| Crystal | Space group | System | Theory | Remark | V/N [A^3/atom] | measured |
|---|---|---|---|---|---|---|
| InGa2Al3P6 | Pm | - | r2SCAN | - | 21.3 | - |
| ordered GaTe0.5Se0.25S0.25 | Cm | - | PET-OMAD-S (machine-learned potential) | - | 24.0 | - |
| antimony telluride (Sb2Te3) | R-3m | - | PBE+D3(BJ) | - | 31.3 | volume 31.97 Å³/atom (302 K, diffraction) |
| HfTa3O8 | R-3 | at 3 GPa | PBEsol | - | 10.7 | - |
| TlNiVO4 | Pnma | - | PBE+U | - | 11.3 | - |
| InGaAlSb3 | P3m1 | - | r2SCAN+D3(BJ) | - | 30.7 | - |
| SmFe2Co2B | Cmm2 | - | PBE | - | 12.9 | - |
| bcc vanadium | - | at 2.5 GPa | PET-MAD-S 1.6 (machine-learned potential) | - | 13.2 | V (Im-3m) at ambient pressure: volume 13.72 Å³/atom (diffraction) |
| NiAs-type magnesium selenide | - | - | PBEsol | - | 20.3 | - |
| In2Ga2AlAs5 | R3m | - | PBEsol | - | 24.9 | - |
| tantalum pentoxide (Ta2O5) | Cmmm | - | vdW-DF | - | 14.4 | Ta2O5 (Pmmm): volume 12.73 Å³/atom (diffraction) |
| Ba2SbTaO6 | P4/mmm | - | r2SCAN | - | 15.1 | - |
| aluminum tantalate (AlTaO4) | P-4m2 | - | PBE | - | 10.0 | AlTaO4 (C2/m): volume 11.73 Å³/atom (diffraction) |
| NiWNb2Mo4 | P4/mmm | +1.5% biaxial strain in the (001) plane | PBE | - | 16.1 | - |
| GaAlWO6 | P-42_1m | - | SevenNet-0+D3(BJ) (machine-learned potential) | - | 10.3 | - |
| ordered Cd0.5Zn0.5S | P3m1 | +3% uniaxial strain along [11-20] | Stillinger-Weber (force field) | - | 22.5 | - |
| Co5Ni3SiGe3 | P3m1 | at 8 GPa | PET-OMat-S (machine-learned potential) | - | 11.0 | - |
| Mn2Sb | P4/nmm | spins alternating (110) planes | PBEsol | - | 15.5 | Mn2Sb (P4/nmm): volume 18.17 Å³/atom (diffraction) |
| trirutile-type magnesium tantalate | - | -0.8% uniaxial strain along [001] | SevenNet-0 (machine-learned potential) | - | 11.7 | unstrained MgTa2O6 (P42/mnm): volume 11.38 Å³/atom (diffraction) |
| ZrTi2N3 | I4/mmm | - | LDA | - | 10.1 | - |
| Ge2SiN4 | Cc | +1.5% biaxial strain in the (001) plane | PET-OMAD-S (machine-learned potential) | - | 10.9 | - |
| γ-titanium monohydride | P4_2/mmc | at 10 GPa | PBE | - | 9.3 | - |
| LaScO3 | P3m1 | - | PET-OMAD-S (machine-learned potential) | doubtful: it relaxed to a cell whose proportions differ from the given one's by over 8% | 13.8 | LaScO3 (Pnma): volume 13.31 Å³/atom (diffraction) |
| HfNbP2 | P6_3mc | - | PET-MAD-S 1.6 (machine-learned potential) | - | 17.1 | - |
| Cd2OS | P3m1 | - | MACE-MPA-0 (machine-learned potential) | - | 21.3 | - |
| GaP | R-3m | - | GFN1-xTB (tight binding) | - | 23.6 | GaP (F-43m): volume 20.24 Å³/atom (diffraction) |
| Si2CGe | P3m1 | +0.8% uniaxial strain along [11-20] | PET-OMat-S (machine-learned potential) | - | 15.3 | - |
| CSi5 | I-4m2 | - | PET-OMat-S (machine-learned potential) | - | 16.7 | - |
| Li4AgBr5 | R-3m | - | PBE | - | 21.8 | - |
| PdNiGeSi | Pmc21 | -1% biaxial strain in the (001) plane | PBE | - | 14.3 | - |
| HfTiNbN3 | P-3m1 | -3% uniaxial strain along [0001] | r2SCAN | - | 10.5 | - |
| ScYO3 | P63/mmc | at 9 GPa | PET-OMat-S+D3(BJ) (machine-learned potential) | - | 13.2 | - |